AlSnTe3 [P-31m] (-2% biaxial strain in the (0001) plane) was studied in r²SCAN+rVV10 (remark: without LO-TO splitting), where its highest phonon wavenumber at q = 0 (without LO–TO splitting) equals 293 cm-1. Within DFT (r2SCAN), Mg2Si2PSbAs2 [C2] (+3% biaxial strain in the (001) plane) (remark: doubtful) is found to have an average ε_∞ of 9.451 and a mean long-wavelength refractive index of 3.074. Within PET-OMAD-S (machine-learned potential), InGaN2 [R3m] (+1% biaxial strain in the (0001) plane) is found to have an E(ε) − E(0) of 2.353 meV per atom and an average in-plane stress (σ_xx + σ_yy)/2 (tensile > 0) of 2.818 GPa. Within PET-MAD-S 1.6 (machine-learned potential), Ge4SSe3 [R-3m] is found to have an elastic constant C44 of 55.23 GPa, a VRH Poisson's ratio of 0.238, a polycrystalline longitudinal elastic wave velocity v_l of 4.462 km/s, a S-wave velocity of the polycrystalline material of 2.618 km/s and a θ_D from elastic constants of 309.4 K. Ag2CdTiTe4 [I-42m] was studied in PBEsol+DMFT, where its largest persistent d-electron local moment in the paramagnet equals 0.039 μ_B and its largest instantaneous d-shell magnetic moment equals 1.548 μ_B. NaGaO2 [I-42d] (-3% biaxial strain in the (100) plane, other dimensions held) was studied in DFT (r2SCAN) (remark: without LO-TO splitting), where its highest phonon wavenumber at q = 0 (without LO–TO splitting) equals 759 cm-1. Within HSEsol, VP [I41md] is found to have a V/N of 12.5 A^3/atom. Experiment gives VP (P63/mmc) a volume of 13.62 Å³/atom (diffraction). Cs3TaS4 [I-43m] was studied in DFT (r2SCAN) (remark: without LO-TO splitting), where its highest phonon wavenumber at q = 0 (without LO–TO splitting) equals 425 cm-1. Al3BP3As [Pmm2] (+0.75% biaxial strain in the (001) plane) was studied in GFN1-xTB (tight binding), where its E(ε) − E(0) equals 0.775 meV per atom and its average in-plane stress (σ_xx + σ_yy)/2 (tensile > 0) equals 0.861 GPa. Within GW (G0W0 from r²SCAN), Pb5Ge2S5Se2 [R3m] is found to have a calculated E_gap of 0.62 eV. Ag2SnGeCl6 [R3] was studied in DFT-PBEsol, where its frequency of the lowest Γ-point optical mode (negative values denote imaginary frequencies) equals 30.92 cm-1, its average ε_∞ equals 4.543, its mean long-wavelength refractive index equals 2.131 and its extraordinary minus ordinary refractive index equals -0.055. Within hybrid DFT (HSE06), KNa2Au3SbP [R3m] (+0.8% biaxial strain in the (0001) plane) is found to have a V/N of 25.7 A^3/atom. B1 AlN (+2.4% biaxial strain in the (001) plane) was studied in MEAM (force field), where its E(ε) − E(0) equals 14.25 meV per atom and its average in-plane stress (σ_xx + σ_yy)/2 (tensile > 0) equals 10.34 GPa. K2TaNbO6 [Imm2] (-1% biaxial strain in the (010) plane) was studied in DFT (r2SCAN) (remark: doubtful: the cell's symmetry or starting geometry may have kept it from a lower structure), where its average ε_∞ equals 5.292. Within MN15, γ-Ge3N4 [Fd-3m] (+3% uniaxial strain along [111], other dimensions held) is found to have a calculated minimum direct band gap of 5.013 eV. Pt4Pd6LiAg [I4/mmm] was studied in DFT (r2SCAN) (remark: without LO-TO splitting), where its highest phonon wavenumber at q = 0 (without LO–TO splitting) equals 331 cm-1. Si2S3O [C2] was studied in DFT-PBEsol, where its V/N equals 20.1 A^3/atom. Within DFT (r2SCAN), Sr2IrCoSi2 [P-4m2] is found to have a calculated E_gap of 0.00 eV. ordered Hf0.2Zr0.8Se2 [P-3m1] was studied in r²SCAN+rVV10, where its conduction-band effective mass equals 0.53 mₑ. Within hybrid DFT (HSE06), LiFeCl4 [I-4] (remark: doubtful: it relaxed to a cell whose proportions differ from the given one's by over 8%) is found to have a formation energy per atom of -1.42 eV atom⁻¹. Within DFT (r2SCAN), CsYLuF7 [Amm2] is found to have a density ρ of 5.088 g/cm3, a mean nearest-neighbor separation of 2.278 Å, an a-axis lattice constant of 4.350 Å, a unit-cell parameter b of 6.935 Å, a cell length c of 11.46 Å and a mean bond length between the Y site and its 7 nearest neighbours of 2.225 Å. Mg4CdSSe4 [Imm2] was studied in DFT-PBEsol, where its S-wave velocity of the polycrystalline material equals 2.083 km/s and its θ_D from elastic constants equals 236.3 K. Ta3VPt4 [I4/mmm] was studied in AM05 (remark: doubtful: it includes the strain energy of another functional's geometry), where its energy of mixing ΔE_mix (reference states: VPt and TaPt, both in space group P4/mmm) equals 8.005 meV per atom. Mn2OSe [I-42d] was studied in DFT (r2SCAN) (remark: not the ground state; doubtful: the gap is so narrow that the bands may be inverted), where its conduction-band effective mass equals 0.06 mₑ. Within DFT-PBEsol, Ag2Al [Fm-3m] is found to have a compression modulus of 87 GPa. PdRh2 [I4/mmm] was studied in hybrid DFT (HSE06) (remark: without LO-TO splitting), where its highest phonon wavenumber at q = 0 (without LO–TO splitting) equals 224 cm-1. Al2BAs3 [I-4m2] (+1.5% biaxial strain in the (001) plane) was studied in DFT (r2SCAN), where its E(ε) − E(0) equals 4.101 meV per atom and its average in-plane stress (σ_xx + σ_yy)/2 (tensile > 0) equals 2.184 GPa. Within hybrid DFT (HSE06), HgBe4SSe4 [R3m] is found to have a calculated minimum direct band gap of 1.572 eV. Ba2OsBiO6 [R-3] (-0.75% uniaxial strain along [1-100]) was studied in hybrid DFT (HSE06) (remark: not the ground state; doubtful: the cells may differ in a second way, such as a distortion that only some of them made, so their differences needn't come from the stated change), where its calculated E_gap equals 2.17 eV. PbO2 [I41/amd] was studied in hybrid DFT (HSE06), where its calculated E_gap equals 0.78 eV. Experiment gives PbO2 (β, P42/mnm) an optical gap of 1.7 eV. Na3VS2Se2 [Cmm2] was studied in RS-DDH, where its calculated minimum direct band gap equals 4.673 eV. Within HSE06+D3(BJ), HfTeSe4 [C2/m] is found to have a calculated E_gap of 0.89 eV.